DFT results

formula & symmetry & system & method & result & observed \\
\hline
MoP & P63/mmc & - & DFT-r2SCAN & bulk modulus 226 GPa & MoP (WC-type hexagonal, P-6m2): bulk modulus 213 GPa (powder, 300 K, high-pressure synchrotron XRD) \\
HfTiNbSn & P4mm & +0.8% biaxial strain in the (001) plane & DFT-HSE06 & volume per atom 19.6 A^3/atom & - \\